Simulation summary

| Crystal | Symmetry | System | Method | Remark | Calculated bandgap [eV] | measured |
|---|---|---|---|---|---|---|
| Mn2Li2NiO6 | R3 | - | B1WC | - | 2.9 | - |
| Ag3Au3O4 | R-3m | - | TASK | - | 0.0 | - |
| C4H12Br4CuN2 | C2/c | at 6 GPa | HSE06+D3 | - | 1.9 | - |
| γ-MnS | P63mc | at 2 GPa | PBEsol | not the ground state | 0.0 | - |
| BiIn5S2Te7 | Cm | - | HISS | - | 0.7 | - |
| FeNi2Ga | P4/mmm | at 7.5 GPa | PBEsol+DMFT | - | 0.0 | - |
| LaHgPb | P63mc | - | OFR2 | - | 0.0 | - |
| NiSi (nickel monosilicide) | Pmmm | - | r2SCAN | - | 0.0 | NiSi (Pnma): band gap = 0 eV (a metal, no gap) |
| Zn3PdBa | Pm-3m | - | WC | - | 0.0 | - |
| Al2RuNiLa | P4/nmm | - | r2SCAN | - | 0.0 | - |
| PtIrPd6 | P4/mmm | - | HSE06 | - | 0.0 | - |
| SnSi3S8 | C2 | on the lattice of SnSi3Se8 | HSE06 | - | 3.5 | - |
| FePd3Co2 | Pmm2 | -1.5% uniaxial strain along [001], other dimensions held | r2SCAN | - | 0.0 | - |
| Al2CuPt2CoTi2 | P-4m2 | - | TM | not the ground state | 0.0 | - |
| ZnRu3Zr8 | P4/mmm | - | BEEF-vdW | - | 0.0 | - |
| CoFeTi10 | I4/mmm | - | PBEsol | - | 0.0 | - |
| FePb2TaO6 | I4/m | - | PBE0-1/3 | not the ground state | 4.3 | - |
| CdScSbS | R3m | on the lattice of CdInSbS | PBEsol | - | 0.2 | - |
| PbSnPd6Zn4 | C2/m | on the lattice of Mg4Pd6SnPb | HSE06 | - | 0.0 | - |
| Ti3Mo4 | I4/mmm | - | HSEsol | - | 0.0 | - |
| Ruddlesden-Popper Sr2SnO4 | I4/mmm | at 3 GPa | MVS | - | 4.3 | Sr2SnO4 (Cmce) at ambient pressure: optical gap = 4.6 eV (roughly, at an unstated temperature, by optical absorption) |
| C6Br6 | P21/c | +1.5% biaxial strain in the (100) plane | r2SCAN+D3(BJ) | - | 2.6 | - |
| Pb3CdTe4 | R-3m | +2.4% biaxial strain in the (0001) plane | HSE06 | - | 1.0 | - |
| AlLaF6 | Fm-3m | +2% uniaxial strain along [110] | HSE06 | - | 9.2 | - |
| COS (carbon oxysulfide) | R3m | - | HSEsol | - | 6.1 | - |
| ZnCd2Ge2O7 | P-421m | - | PBEsol | - | 1.3 | - |
| In2Fe3Ti | P4/mmm | - | r2SCAN | doubtful | 0.0 | - |
| C6H4N2Se | P21/c | - | GW (G₀W₀@r2SCAN) | - | 5.7 | - |
| Pb2SrTe3 | Immm | - | r2SCAN | - | 1.6 | - |
| Mn2GeCl6 | C2/m | spins up-up-down-down | HSE06 | - | 4.7 | - |
| YSiTe3 | P-31m | - | LDA | - | 0.8 | - |
| La4GeAsTe2 | P2/m | - | HSE06 | - | 0.0 | - |